First-principles data

## Sr4IBr7 in Cm, monoclinic
AM05 results
volume: 39.5 Å3/atom

## AlBNP in P-6m2, hexagonal
PBE+D3 results
volume: 14.6 Å3/atom

## Sr2SO5 in C2/m, monoclinic
DFT-PBEsol results
volume: 15.3 Å3/atom

## RbMoRuAs2 in I-4m2, tetragonal, [110] axis strained uniaxially by +2.4%
PET-OMAD-S (machine-learned potential) results
volume: 22.8 Å3/atom

## PtTe in Fm-3m, cubic
PBE+D3(BJ) results
volume: 20.9 Å3/atom
measured: PtTe (P63/mmc): volume = 19.93 Å³/atom (diffraction)

## Nb2VSi6 in C222, orthorhombic
PET-OMat-S (machine-learned potential) results
volume: 14.2 Å3/atom

## RhIrO4 in Pmn21, orthorhombic, [100] axis strained uniaxially by +1.5%
MACE-MPA-0 (machine-learned potential) results
volume: 11.1 Å3/atom

## gamma-TiAl
DFT-PBE results
volume: 16.2 Å3/atom

## InAlGe in P63/mmc, hexagonal, at a pressure of 8 GPa
DFT-PBE results
volume: 19.0 Å3/atom

## VNI in Cmmm, orthorhombic, at a pressure of 6 GPa
PET-OMat-S (machine-learned potential) results
volume: 16.2 Å3/atom

## SnSi3C2Ge2 in Pmm2, orthorhombic
PET-OMAD-S (machine-learned potential) results
remark: doubtful: it relaxed to a cell whose proportions differ from the given one's by over 8%
volume: 16.4 Å3/atom

## V3TlO7 in P21/m, monoclinic
PBE+U results
volume: 12.6 Å3/atom

## ZrW2N3 in P-3m1, trigonal
PET-OMAD-S (machine-learned potential) results
volume: 10.5 Å3/atom

## Ge2As2Te5 in P-3m1, trigonal, [11-20] axis strained uniaxially by +2%
DFT (LDA) results
volume: 25.9 Å3/atom

## Ge2TiZrO6 in P4/mmm
DFT-PBEsol results
volume: 12.4 Å3/atom

## SiO2 in C2/c
PET-OMAD-S (machine-learned potential) results
volume: 15.2 Å3/atom
measured: volume = 17.22 Å³/atom (diffraction)

## half-Heusler TiFeTe
DFT-PBEsol results
volume: 16.3 Å3/atom

## Ag2Na2PF in P4mm, at 10 GPa
DFT (LDA) results
volume: 14.4 Å3/atom

## Sn5O6 in P21/c, +1% uniaxial strain along [001]
PBE+D3(BJ) results
volume: 17.5 Å3/atom

## ZrTiO4 in Cmmm, +0.75% uniaxial strain along [010]
rigid-ion Morse (force field) results
volume: 11.7 Å3/atom

## La2Ir2Ga3Sb3 in Cm, monoclinic, biaxial ε_∥ = -1%, (001) plane
DFT-PBE results
volume: 23.1 Å3/atom

## MgZn5S3Se3 in P3m1
DFT-r2SCAN results
volume: 21.7 Å3/atom

## zinc blende CdTe in F-43m, cubic
DFT-PBE results
volume: 36.3 Å3/atom
measured: volume = 34.01 Å³/atom (diffraction)

## PbBi2Te4 in I-4m2, tetragonal
GFN1-xTB (tight binding) results
volume: 32.3 Å3/atom